- L21 AlCo2Ta, (110)-plane biaxial strain: -1%: DFT (r2SCAN) near-Fermi-level density of states (DOS, window half-width ≈ 0.2 eV) 0.200 states/eV per atom, mean Fermi velocity ⟨v_F⟩ 4.876 10⁵ m/s, near-E_F spin polarization 100 %, largest atomic spin magnetic moment 1.145 Bohr magnetons; vs measured: unstrained AlCo2Ta (Fm-3m): ordered moment 0.75 μB (for Co)
- Li3AuCa (I4mm, No. 107): WC near-Fermi-level density of states (DOS, window half-width ≈ 0.2 eV) 0.519 states/eV per atom
- Pt4Rh3 (Immm, No. 71), uniaxial [001] strain of +2.4%, laterally clamped: DFT-PBEsol near-Fermi-level density of states (DOS, window half-width ≈ 0.2 eV) 1.812 states/eV per atom, E(ε) − E(0) 10.54 meV atom⁻¹, uniaxial tensile stress (negative in compression) 9.275 GPa
- Al2Au2Ni2TaZr (P3m1, No. 156): DFT (r2SCAN) near-Fermi-level density of states (DOS, window half-width ≈ 0.2 eV) 0.405 states/eV per atom
- RuCoSb2 (P21/m, No. 11): DFT-PBEsol near-Fermi-level density of states (DOS, window half-width ≈ 0.2 eV) 0.429 states/eV per atom
- Mo5Ta2 (R-3m, No. 166): MS2 near-Fermi-level density of states (DOS, window half-width ≈ 0.2 eV) 0.456 states/eV per atom
- As2Te5 (C2/m, No. 12), (100)-plane biaxial strain: -1%: HSE06+D3(BJ) near-Fermi-level density of states (DOS, window half-width ≈ 0.2 eV) 0.032 states/eV per atom
- Ag3Li (Pm-3m, No. 221), cell parameters taken from PtAg3: hybrid DFT (HSE06) near-Fermi-level density of states (DOS, window half-width ≈ 0.2 eV) 0.290 states/eV per atom, mean Fermi velocity ⟨v_F⟩ 11.26 10⁵ m/s
- Zr4RuAlC2 (P-6m2): SCAN near-Fermi-level density of states (DOS, window half-width ≈ 0.2 eV) 0.607 states/eV per atom
- SnAuCu (I4/mmm, No. 139), uniaxially strained by +1.2% along [100]: DFT (r2SCAN) near-Fermi-level density of states (DOS, window half-width ≈ 0.2 eV) 0.284 states/eV per atom, E(ε) − E(0) 0.664 meV atom⁻¹, uniaxial tensile stress (negative in compression) 0.924 GPa
- L12 Ni3Pt, uniaxially strained by +1.5% along [110]: optPBE-vdW near-Fermi-level density of states (DOS, window half-width ≈ 0.2 eV) 1.681 states/eV per atom, mean Fermi velocity ⟨v_F⟩ 2.425 10⁵ m/s, near-E_F spin polarization -66.42 %, largest atomic spin magnetic moment 0.706 Bohr magnetons, E(ε) − E(0) 1.862 meV atom⁻¹, uniaxial tensile stress (negative in compression) 3.168 GPa
- Cu2Pd4YSi (R-3m, No. 166), (0001)-plane biaxial strain: +1.5%: DFT-PBEsol near-Fermi-level density of states (DOS, window half-width ≈ 0.2 eV) 0.480 states/eV per atom, E(ε) − E(0) 5.026 meV atom⁻¹, mean biaxial stress (tension positive) 3.567 GPa
- γ-MnS (P63mc), at 6 GPa: WC (remark: not the ground state) near-Fermi-level density of states (DOS, window half-width ≈ 0.2 eV) 0.695 states/eV per atom, mean Fermi velocity ⟨v_F⟩ 2.771 10⁵ m/s, largest atomic spin magnetic moment 0.000 Bohr magnetons; vs measured: MnS (wurtzite, P63mc) at ambient pressure: ordered moment 5 μB (for Mn)
- Co5WTa2 (Pmmm, No. 47): DFT (r2SCAN) near-Fermi-level density of states (DOS, window half-width ≈ 0.2 eV) 0.864 states/eV per atom
- AlCu4Rh2 (C2/m, No. 12): DFT (r2SCAN) near-Fermi-level density of states (DOS, window half-width ≈ 0.2 eV) 0.379 states/eV per atom
- Mn2Ni5Cu (I4/mmm, No. 139): rMS-RPBEl near-Fermi-level density of states (DOS, window half-width ≈ 0.2 eV) 0.681 states/eV per atom, near-E_F spin polarization -29.03 %, largest atomic spin magnetic moment 3.584 Bohr magnetons
- FeRhPd (P4/nmm): LDA (VWN) near-Fermi-level density of states (DOS, window half-width ≈ 0.2 eV) 1.147 states/eV per atom, near-E_F spin polarization 5.05 %, largest atomic spin magnetic moment 2.663 Bohr magnetons
- Sn4CuPt3Ba2 (P-4m2, No. 115), uniaxially strained by +1.5% along [001]: HISS+SOC near-Fermi-level density of states (DOS, window half-width ≈ 0.2 eV) 0.405 states/eV per atom
- Nb5Se4 (I4/m), +2% biaxial strain in the (110) plane: GFN1-xTB (tight binding) near-Fermi-level density of states (DOS, window half-width ≈ 0.2 eV) 1.647 states/eV per atom
- Pd2RuV (P4/mmm, No. 123): HSEsol near-Fermi-level density of states (DOS, window half-width ≈ 0.2 eV) 0.556 states/eV per atom, mean Fermi velocity ⟨v_F⟩ 4.818 10⁵ m/s
- RuTi2Ge2 (P4/mbm, No. 127): BEEF-vdW near-Fermi-level density of states (DOS, window half-width ≈ 0.2 eV) 0.696 states/eV per atom
- Hf3B4 (Immm, No. 71): HSEsol near-Fermi-level density of states (DOS, window half-width ≈ 0.2 eV) 0.206 states/eV per atom
- CoWZrSi2 (I-4m2, No. 119), (001) in-plane biaxial strain of +3%, no out-of-plane cell relaxation: DFT-PBEsol near-Fermi-level density of states (DOS, window half-width ≈ 0.2 eV) 1.005 states/eV per atom, near-E_F spin polarization -31.14 %, largest atomic spin magnetic moment 0.818 Bohr magnetons, E(ε) − E(0) 30.89 meV atom⁻¹, mean biaxial stress (tension positive) 10.17 GPa
- BiBaF6 (R-3m, No. 166), at 8 gigapascals: PBEsol+D3 near-Fermi-level density of states (DOS, window half-width ≈ 0.2 eV) 0.387 states/eV per atom